When CMoNNb [P3m1, No. 156] is calculated with WC (remark: doubtful: it includes the strain energy of another functional's geometry), the formation enthalpy is -0.7 eV per atom. We ran PW91 on ZnSiN$_{2}$ (zinc silicon nitride) [P$\bar{6}$m2, No. 187] and found that its formation enthalpy is 0.3 eV per atom. When TaP [P-6m2] is calculated with LDA (remark: doubtful: it includes the strain energy of another functional's geometry), the formation enthalpy is -1.0 eV per atom. We ran LDA on CoMn [P$\bar{6}$m2, No. 187] and found that its formation enthalpy is -0.1 eV per atom. When O$_{2}$SnZn [P4mm, No. 99] is calculated with GGA-PBEsol (remark: doubtful: it includes the strain energy of another functional's geometry), the formation enthalpy is -1.2 eV per atom. When LaZn5 [P6/mmm] is calculated with GGA-PBEsol, the formation enthalpy is -0.3 eV per atom. As measured, it has a formation enthalpy of -188 kJ/mol, or -0.325 eV per atom (give or take 0.039, at 298 K, by solution calorimetry in tin). When AsB$_{3}$BiSb [P3m1, No. 156] is calculated with GGA-PBE, the formation enthalpy is 0.5 eV per atom. When Cd$_{2}$Se$_{2}$SnTe [I4/mmm, No. 139] is calculated with LDA, the formation enthalpy is -0.3 eV per atom. We ran LDA on ZnSiO$_{3}$ (zinc metasilicate) [C2/m, No. 12] (remark: doubtful: it includes the strain energy of another functional's geometry) and found that its formation enthalpy is -2.5 eV per atom. Experimentally, ZnSiO3 (phase not stated) has a formation enthalpy of -1262 kJ/mol. We ran GGA-PBE on Lu3CuS3Te2 [P-62m] and found that its formation enthalpy is -1.1 eV per atom. We ran PET-OMat-S (machine-learned potential) on Mo$_{2}$Ni [I4/mmm, No. 139] and found that its formation enthalpy is 0.2 eV per atom. When GaAl3N4 [P-43m] is calculated with LDA, the formation enthalpy is -1.5 eV per atom. We ran rVV10 on TaWTe4 [P-6m2] and found that its formation enthalpy is -0.1 eV per atom. We ran GGA-PBE on ZnGa2Se2Te2 [C2] (remark: doubtful: it includes the strain energy of another functional's geometry) and found that its formation enthalpy is -0.5 eV per atom. When HgPbSSe [P3m1, No. 156] is calculated with GGA-PBE, the formation enthalpy is -0.3 eV per atom. We ran GGA-PBE on K6BiSbO8 [P2] and found that its formation enthalpy is -1.5 eV per atom.